Calculated properties

At the hybrid DFT (HSE06) level, monoclinic Al3 In1 P2 Sb2 (Cm, No. 8) (+1.5% shear strain between [010] and [001]) shows a lowest optical phonon at the zone centre (negative if imaginary) of 49.55 cm⁻¹.
According to DFT (r2SCAN), Sn2Nb2O7 (C2/m) has an energy of formation of -2.27 eV/atom.
According to DFT-LDA, Heusler FeCo$_{2}$Ge has an energy of formation of -0.18 eV/atom. Experiment gives it a formation enthalpy of -46.39 kJ/mol, or -0.1202 eV/atom (powder, 298 K, high-temperature direct synthesis calorimetry).
According to PET-MAD-S 1.6 (machine-learned potential), In2Ga2PSb3 (P3m1) (on the lattice of In2Ga2AsSb3) has a lowest optical phonon at the zone centre (negative if imaginary) of 31.17 cm⁻¹.
According to DFT (r2SCAN), tetragonal Al5 Ir1 Ni2 Ru2 (P4mm, No. 99) (-3% uniaxial strain along [100]) has a phonon-limited resistivity at 300 K of 11.8 μΩ cm.
According to MACE-MPA-0 (machine-learned potential), Ag2Cu5 (I4/mmm) has a shear modulus (Hill average) of 30.88 GPa, a Young's modulus (Hill average) of 84.74 GPa, an elastic constant C11 of 153.8 GPa, an elastic constant C12 of 70.83 GPa, an elastic constant C13 of 106.4 GPa and an elastic constant C33 of 118.5 GPa.
At the hybrid DFT (HSE06) level, orthorhombic C1 Hf3 P2 (Immm, No. 71) (remark: without LO-TO splitting) shows a top optical phonon of 531 cm-1.
At the BLYP level, orthorhombic Ir5 Tl1 (Cmmm, No. 65) (on the lattice of Pt5Tl) shows a calculated band gap of 0.00 eV.
According to DFT (PBEsol), β-Li$_{3}$N has an energy of formation of -0.43 eV/atom. Measurements on Li3N (P6/mmm) find a formation enthalpy of -164.6 kJ/mol (298 K).
According to r2SCAN0, trigonal Mo1 S3 Se5 W3 (P3m1, No. 156) (at 4.5 GPa) has a calculated smallest direct gap of 2.072 eV.
According to DFT (PBEsol), hexagonal Au1 Te2 Ti6 (P-62m, No. 189) has a volume of 17.9 Å³/atom.
According to DFT (r2SCAN), orthorhombic Pd1 Sb2 Sn1 (Cmmm, No. 65) has a density of states within about 0.2 eV of the Fermi level of 0.536 states/eV per atom and a mean Fermi velocity of 7.513 10⁵ m/s.
According to DFT (r2SCAN), Rb2CaCl2I2 (I4/mmm) (at 1.5 GPa) has a lowest optical phonon at the zone centre (negative if imaginary) of 35.57 cm⁻¹, a mean electronic relative permittivity of 2.916, a long-wavelength refractive index (mean over directions) of 1.708 and a birefringence (extraordinary less ordinary index) of 0.042.
According to DFT (r2SCAN), ferroelectric LiTaO3 (R3c) (+1.6% biaxial strain in the (10-10) plane, other dimensions held) has an energy relative to the unstrained cell of 5.589 meV/atom and a mean in-plane stress, positive in tension of 5.110 GPa.
According to DFT (r2SCAN), LaTiCu2Ga (I-4m2) (on the lattice of LaTiIr2Ga) has a density of states within about 0.2 eV of the Fermi level of 0.858 states/eV per atom, a Drude plasma energy (mean over directions) of 2.426 eV, a Drude plasma energy (in the basal plane) of 2.497 eV, a Drude plasma energy (along c) of 2.277 eV, a resistivity times mean free path, ρλ (mean over directions) of 21.24 10⁻¹⁶ Ω m² and a resistivity times mean free path, ρλ (in the basal plane) of 19.93 10⁻¹⁶ Ω m².
At the DFT (r2SCAN) level, rhombohedral Bi6 O12 W1 (R-3, No. 148) shows a calculated smallest direct gap of 2.965 eV.